K2ReF6 (P-3m1): calculated and measured properties

Lattice constant a
- lab: 5.879 Å (diffraction)
- lab: 5.86 Å (trigonal)
- calculated, DFT-PBEsol: 5.841 Å

Volume
- lab: 15.34 Å³/atom (diffraction)
- calculated, SevenNet-0+D3(BJ) (machine-learned potential): 15.31 Å³/atom
- calculated, DFT-PBE: 16.25 Å³/atom
- calculated, r2SCAN+rVV10: 14.42 Å³/atom
- calculated, DFT-PBEsol: 14.93 Å³/atom
- calculated, DFT-r2SCAN: 14.9 Å³/atom

Lattice constant c
- lab: 4.6 Å (trigonal)
- lab: 4.546 Å (single crystal, 100 K, single-crystal X-ray diffraction)
- lab: 4.611 Å (X-ray diffraction)
- calculated, DFT-PBEsol: 4.547 Å

Highest zone-center phonon (calculated without LO-TO splitting)
- lab: 624 cm⁻¹ (295 K, Raman spectroscopy)
- calculated, DFT-r2SCAN: 617 cm⁻¹